Simulation summary

HSE06 predicts that Hf2ZrS6 in Cm (ε = +2% along [100], all other strain components zero) has a computed smallest direct gap of 1.973 eV, an energy relative to the unstrained cell of 3.624 meV/atom and a uniaxial stress, positive in tension of 2.500 GPa. r2SCAN gives Mg4IrAuSn2 in P-6m2 a density of states within about 0.2 eV of the Fermi level of 0.224 states/eV per atom. r2SCAN gives ScGaAlN3 in P3m1 (uniaxially strained by +1% along [1-100]) a lowest optical phonon at the zone centre (negative if imaginary) of 128.8 cm⁻¹, a mean lattice thermal conductivity at 300 K of 9.695 W/(m K), a lattice thermal conductivity across the c axis at 300 K of 10.57 W/(m K), a lattice thermal conductivity along the c axis at 300 K of 7.938 W/(m K) and a mean lattice thermal conductivity at 300 K with a single isotope of each element of 9.726 W/(m K). r2SCAN predicts that YInGe2O7 in C2 has a shortest distance from O to its first shell of neighbours of 1.741 Å and a longest distance from O to its first shell of neighbours of 1.765 Å. GW (G0W0 from r²SCAN) predicts that α-V2O5 has a computed smallest direct gap of 3.871 eV. Experiment gives it a smallest direct gap of 2.3 eV (powder, diffuse reflectance). MACE-MPA-0 (machine-learned potential) predicts that Y2AgGe in Amm2 (remark: without LO-TO splitting) has a top optical phonon of 163 cm⁻¹. HSE06 gives SnHg2ZnTe4 in P3m1 a volume of 36 Å³ per atom. PBEsol predicts that SrAgPdGe2 in I-4m2 has a resistivity times mean free path, ρλ (in the basal plane) of 14.59 10⁻¹⁶ Ω m², a resistivity times mean free path, ρλ (along c) of 10.04 10⁻¹⁶ Ω m², a Poisson's ratio (Hill average) of 0.316, a longitudinal speed of sound in a polycrystal of 4.191 km/s, a transverse speed of sound in a polycrystal of 2.175 km/s and an elastic Debye temperature of 266.9 K.